Formula & Symmetry & Case & Theory & Remark & Result & experiment \\
\hline
Ga3P4Sr2Tl & Cm & - & r2SCAN & - & mean distance from Ga to its 4 nearest neighbours 2.480 Å; mean distance from Tl to its 4 nearest neighbours 2.655 Å & - \\
AlAs3In2 & C2221 & - & PBEsol & - & energy of formation -0.27 eV per atom & - \\
KNaS4ScY & P2/m & - & r2SCAN & - & mean distance from the S site to its 6 nearest neighbours 2.874 Å & - \\
Hf2Ti2Al3 & P6/mmm & - & HSE06 & - & energy of formation -0.30 eV per atom & - \\
Nb3V2Cr & Cmmm & +3.6% biaxial strain in the (001) plane & PET-MAD-S 1.6 (machine-learned potential) & - & energy relative to the unstrained cell 27.89 meV/atom; mean in-plane stress, positive in tension 7.947 GPa & - \\
CdPd6Pt3Tl2 & C2/m & - & MACE-MPA-0 (machine-learned potential) & - & energy of formation -0.18 eV per atom & - \\
Ge2Hg2P3Sb & C2 & - & r2SCAN & without LO-TO splitting & top optical phonon 359 cm⁻¹ & - \\
KB3S5 & P1 & - & BEEF-vdW & doubtful & hole mass (harmonic mean over directions) 5.488 m_e & - \\
AgSbSn & F-43m & ε = +2.25% along [001], all other strain components zero & PET-OMat-S+D3(BJ) (machine-learned potential) & - & energy relative to the unstrained cell 3.311 meV/atom; uniaxial stress, positive in tension 1.702 GPa & - \\
BHg2LiSe4 & I-4 & +1.5% equibiaxial strain in (001) & optB88-vdW & - & volume 24.2 Å³ per atom & - \\
zinc-blende BN & - & +0.75% [110]/[001] shear strain & PBEsol & - & lowest optical phonon at the zone centre (negative if imaginary) 1037 cm⁻¹; mean lattice thermal conductivity at 300 K 854.4 W/(m K); mean lattice thermal conductivity at 300 K with a single isotope of each element 1802 W/(m K) & unstrained BN (zincblende, F-43m): thermal conductivity 7.6 W/(cm K) (298 K) \\
BGaNP & Pmc21 & - & evGW0@r²SCAN & - & calculated band gap 1.49 eV & - \\
AsB2Sb & P-4m2 & -0.75% [001] uniaxial strain & r2SCAN & - & volume 15.8 Å³ per atom & - \\
wurtzite InN & P63mc & - & revM06 & - & calculated smallest direct gap 2.249 eV & band gap 0.7 eV (300 K, direct) \\
PbFCl-type LaSeF & P4/nmm & - & r2SCAN & - & lattice constant a 4.153 Å; lattice constant c 7.163 Å; density 6.369 g/cm³; mean distance to the nearest neighbour 2.760 Å & a = 4.14, c = 7.17 Å (powder XRD) \\
AuIn2Pd & P-3m1 & under biaxial strain of +3% in the (0001) plane, other dimensions fixed & LDA & - & lowest optical phonon at the zone centre (negative if imaginary) 87.94 cm⁻¹ & - \\
CdInLaY & F-43m & - & rev-vdW-DF2 & - & calculated band gap 0.00 eV & - \\
AuClRb2 & Cmcm & +1.2% [010] uniaxial strain & PET-OMAD-S (machine-learned potential) & without LO-TO splitting & top optical phonon 136 cm⁻¹ & - \\
SiTa5 & R-3m & - & PBEsol & doubtful: the cells may differ in a second way, such as a distortion that only some of them made, so their differences needn't come from the stated change & lowest optical phonon at the zone centre (negative if imaginary) -35.84 cm⁻¹ & - \\
As2Li3Y & P-3m1 & - & PBE0 & - & calculated band gap 1.27 eV & - \\
Rh & P63/mmc & +1% equibiaxial strain in (0001) & PBEsol & - & resistivity from phonons at 300 K (in the basal plane) 8.171 μΩ cm; resistivity from phonons at 300 K (along c) 7.503 μΩ cm; electron-phonon coupling constant λ 0.426; electrons' mean free path at 300 K 5.692 nm & unstrained Rh (Fm-3m): resistivity 4.5 μΩ cm (293 K, wrought metal), resistivity 4.33 μΩ cm (polycrystal, 273 K, wrought metal), electron–phonon coupling constant 0.27 (empirical, from tunnelling, Tc and specific heat) \\
BaO6Pb2Sr & Imm2 & - & LDA & - & mean electron mass 0.47 electron masses & - \\
Ti3Pd & Pm-3n & - & r2SCAN & - & energy of formation -0.35 eV per atom & - \\
As2CsMg3PZn & Pmm2 & - & PBEsol & - & energy of formation -0.57 eV per atom & - \\
Ba3SnS4 & Pmm2 & at 6 GPa & HSE12s+SOC & - & calculated smallest direct gap 1.608 eV & - \\
AlBr2I & P-1 & at 6 GPa & HSE06+D3 & - & lowest optical phonon at the zone centre (negative if imaginary) 59.95 cm⁻¹ & - \\
CrB-type YSi & Cmcm & +3% biaxial strain in the (100) plane & HSE06 & - & lowest optical phonon at the zone centre (negative if imaginary) 150.0 cm⁻¹ & - \\
LiMg2Zr2 & I4/mmm & - & r2SCAN & without LO-TO splitting & top optical phonon 394 cm⁻¹ & - \\
PdZn2 & Fm-3m & - & r2SCAN & - & density of states within about 0.2 eV of the Fermi level 0.296 states/eV per atom; mean Fermi velocity 11.46 10⁵ m/s & - \\
HfTiNi2Ge4 & P4mm & at 10 GPa & r²SCAN-L & - & density of states within about 0.2 eV of the Fermi level 0.655 states/eV per atom & - \\
GeLaNiZn & R3m & - & r2SCAN & - & density of states within about 0.2 eV of the Fermi level 0.622 states/eV per atom; mean Fermi velocity 3.914 10⁵ m/s; Drude plasma energy (mean over directions) 4.082 eV; Drude plasma energy (in the basal plane) 4.418 eV; Drude plasma energy (along c) 3.311 eV; resistivity times mean free path, ρλ (mean over directions) 14.53 10⁻¹⁶ Ω m² & - \\
Cd2MgZnS2Se2 & Pm & - & PET-OMAD-S (machine-learned potential) & - & bulk modulus 56 GPa & - \\